Calculated properties

At the SevenNet-0 (machine-learned potential) level, PbTe3 (space group P4/mmm, no. 123) shows a bulk modulus of 41 GPa.
At the DFT (PBEsol) level, cubic ferrous disulfide (at 5 gigapascals) shows a volume of 12.3 Å³ per atom. Measurements on FeS2 (Pa-3) at ambient pressure find a volume of 13.24 Å³/atom (diffraction).